crystal & space group & method & longitudinal elastic wave velocity [km s⁻¹] & shear wave velocity [km s⁻¹] & Debye temp. [K] & expt. \\
\hline
beta-pyrochlore RbOs₂O₆ & - & PBE+D3 & 5.89 & 3.44 & 464 & Debye temperature = 230 K (beta-pyrochlore, powder, 1 K, calorimetric, specific heat) \\
chalcopyrite CdSnP₂ & I-42d, #122 & DFT-PBEsol & 4.65 & 2.49 & 280 & Debye temperature = 264 K (chalcopyrite) \\
B2 PdIn & - & r2SCAN+D3 & 4.25 & 1.89 & 241 & - \\
epsilon-FeSi & - & vdW-DF3-opt2 & 8.04 & 4.74 & 705 & Debye temperature = 690 K (from elastic constants, ultrasonic elastic constants) \\
alpha-Zr & P63/mmc & BEEF-vdW & 4.73 & 2.40 & 278 & longitudinal speed of sound = 4.65 km/s (polycrystal, 293 K), transverse speed of sound = 2250 m/s, or 2.25 km/s (hexagonal, 298 K), Debye temperature = 291 K (compiled low-temperature limit) \\
rhombohedral B₄C & - & revPBE & 13.6 & 8.46 & 1412 & longitudinal speed of sound = 13.3 km/s, transverse speed of sound = 8.87 km/s (ceramic, ultrasonic), Debye temperature = 1480 K (polycrystal, from elastic constants, ultrasonic pulse-echo overlap) \\
cubic KTaO₃ & - & rev-vdW-DF2 & 7.28 & 4.29 & 599 & Debye temperature = 594 K (cubic perovskite, from elastic constants) \\
antifluorite Mg₂Ge & Fm-3m, #225 & optB88-vdW & 5.98 & 3.79 & 445 & Debye temperature = 363 K \\
La2O2(SO4) & C2/c & optB88-vdW & 5.53 & 2.78 & 385 & Debye temperature = 360 K (powder, calorimetric, common value for Y, La and Eu compounds, +/-50 K, heat-pulse calorimetry) \\
cubic Mg₂Si & - & MS2 & 7.96 & 5.02 & 597 & Debye temperature = 450 K (300 K) \\
3C-SiC & F-43m, #216 & DFT-PBE & 12.1 & 7.66 & 1135 & longitudinal speed of sound = 11.2 km/s (cubic), Debye temperature = 1200 K (3C); SiC (P63mc): transverse speed of sound = 7.62 km/s (ceramic, pressureless sintered Regular Hexoloy, residual porosity, density 3.152 g/cm3, ultrasonic) \\
hcp Tl & - & rev-vdW-DF2 & 1.89 & 0.766 & 81.1 & longitudinal speed of sound = 1630 m/s (hcp), transverse speed of sound = 480 m/s, Debye temperature = 94 K (hcp, calorimetric) \\
tetragonal ZrSiS & P4/nmm, #129 & MS2 & 7.37 & 4.45 & 569 & - \\
CdI2-type HfTe₂ & - & vdW-DF-cx & 2.76 & 1.70 & 179 & - \\
Th3P4-type La₃Se₄ & - & r2SCAN+D4 & 4.02 & 1.99 & 223 & Debye temperature = 201 K (calorimetric, low-temperature heat capacity) \\
half-Heusler MnNiSb & F-43m, #216 & LAK & 4.83 & 2.73 & 345 & Debye temperature = 312 K (bulk, from wave vector dependent scattering, inelastic neutron scattering) \\